Computed values

Ag2Ca7Pd2 (Imm2, No. 44)
functional: r²SCAN
Ca 3d contribution to N(EF) in states per eV per Ca atom: 0.38
Pd 4d contribution to N(EF) in states per eV per Pd atom: 0.068
Ag 4d contribution to N(EF) in states per eV per Ag atom: 0.021

Cs4O4Zr (P21/c, No. 14)
functional: r2SCAN+rVV10
mean atomic volume: 25.6 Å^3/atom
observed: volume 26.10 Å³/atom (diffraction)

TbTe2Tl (R-3m, No. 166)
functional: r2SCAN+rVV10
me*: 0.56 m_e

EuCmV2O8 (I-4m2)
functional: r²SCAN
net magnetisation: 0.00 μB per formula unit

K3Pb2S6U (C2/m, No. 12)
functional: r2SCAN+rVV10
principal component of the electric field gradient at the lead site: -0.45 ×10²¹ V/m²
lead electric field gradient (EFG) asymmetry parameter: 0.67

HfTi8 (I4/mmm, No. 139)
functional: r²SCAN
L*: 76
a* (CIELAB colour): 3
b* value: 1
C*: 3

LiNaSe3Zr (P21/m, No. 11)
functional: r²SCAN
formation energy from the elements: -1.52 eV per atom

InMg3Pd (C2/m, No. 12)
functional: r²SCAN
L*: 85
a* (CIELAB colour): -1
b* value: -3
C*: 3

C14H16B2F4N4 (P21/c, No. 14)
functional: r2SCAN+rVV10
hole effective mass along b: 5.5 m_e
effective mass of holes at 9° to the c-axis: 6.6 m_e
mh* (9° from a*): 21 m_e

Mn2Se3 (C2/m, No. 12)
functional: r²SCAN
magnetic moment per atom: 1.60 μB per atom

Ca2Ni12Ge7 (P-6)
functional: r²SCAN
n(Ni 3d) per atom summed over filled states: 8.9
centroid of the occupied Ni 3d PDOS (EF = 0): -2.05 eV
n(Ge 4s) per atom summed over filled states: 1.5
centroid of the occupied Ge 4s PDOS (EF = 0): -9.46 eV
n(Ge 4p) per atom summed over filled states: 3.3
centroid of the occupied Ge 4p PDOS (EF = 0): -3.89 eV

Br2Cl4K2Zr (C2/m, No. 12)
functional: r2SCAN+rVV10
mean atomic volume: 29.1 Å^3/atom

Y5Al3C4 (P4/mbm)
functional: r²SCAN
elastic constant C11: 200 GPa
elastic constant C12: 47.0 GPa
elastic constant C13: 63.7 GPa
elastic constant C33: 227 GPa
elastic constant C44: 87.5 GPa
elastic constant C66: 68.8 GPa

Ni2Zn3Zr3 (P-62m, No. 189)
functional: r²SCAN
unscreened plasma energy of the conduction electrons: 3.88 eV
smallest principal value of unscreened ħω_p: 3.04 eV
energy of the lowest plasmon mode: 14.95 eV
plasmonic quality factor −ε1/ε2 at 633 nm: 0.08
solar absorptance αs (opaque): 40 %
visible transmittance T_vis at a film thickness of 10 nm: 21 %

Sr2Sn3O8 (C2/m)
functional: r²SCAN
hole effective mass along b: 2.4 m_e
effective mass of holes at 6° to the c-axis: 8.3 m_e
mh* (6° from a*): 19 m_e

AsCr2HK2O10 (P3221, No. 154)
functional: r2SCAN shifted to the HSE06 gap
real part of the refractive index at 589 nm with the electric field perpendicular to c: 1.84
refractive index at 589 nm for light polarized along c: 1.91